r²SCAN run on CuAu₂TaTe₄ (P4̄2c) finished: formation energy = -0.28 eV/atom
r²SCAN run on Ca₂ZrTiO₆ (P2₁/c) finished: formation energy = -3.52 eV/atom
r²SCAN run on SrPb₃O (P4/nmm) finished: formation energy = -1.10 eV/atom
r²SCAN run on Al₂Ge₂O₇ (P2/m) finished: formation energy = -2.48 eV/atom
r²SCAN run on BiSb₃ (P2₁/m) finished: formation energy = 0.01 eV/atom
optB86b-vdW run on TaSe₂ (tantalum(IV) selenide) (C2/m) finished: formation energy = -0.81 eV/atom
r2SCAN+U run on KFePtO₄ (P1̄) finished: formation energy = -1.39 eV/atom
r²SCAN run on FeBe₄ (I4/m), no spin finished: formation energy = -0.01 eV/atom
r²SCAN run on Sr₆ZrO₈ (Fm3̄m) finished: formation energy = -3.17 eV/atom
HSEsol run on GeSe₂ (germanium(IV) selenide) (P4₂/nmc) finished: formation energy = -0.27 eV/atom [measured: GeSe2 (P21/c): formation enthalpy -102 kJ/mol (by combustion calorimetry in fluorine)]
r²SCAN run on ScV2MoC3H (C2/m) finished: formation energy = -0.54 eV/atom
r²SCAN run on HfTaSi (I4/mmm) finished: formation energy = -0.70 eV/atom
r²SCAN run on ZrCu (P4/nmm) finished: formation energy = -0.12 eV/atom
r²SCAN run on LuHfN₂ (R3̄m) finished: formation energy = -2.03 eV/atom
HSE run on Li2AuAlAs2 (I-42d) finished: formation energy = -0.58 eV/atom
HSE run on Ce₃N₄ (I4̄3d) finished: formation energy = -1.21 eV/atom
r2SCANh run on Ga₂GeS (I4̄2d) finished: formation energy = -0.39 eV/atom
r2SCAN+rVV10 run on ordered CdSe₀.₅S₀.₅ (Pna2₁) finished: formation energy = -0.75 eV/atom
r²SCAN run on KCa₃N₁₂ (P6/mmm) finished: formation energy = -0.40 eV/atom
r²SCAN run on WSi₂N₄ (R3m) finished: formation energy = -1.11 eV/atom
r²SCAN run on Sc₂Rh₆B (Fm3̄m) finished: formation energy = -0.81 eV/atom
r²SCAN run on CuAu₂NbTeSe₃ (Cm) finished: formation energy = -0.44 eV/atom
r2SCAN+rVV10 run on ZrIBr (R3̄m) finished: formation energy = -1.24 eV/atom
r2SCAN+U run on Ge₂WO₆ (P4₂/mnm) finished: formation energy = -1.92 eV/atom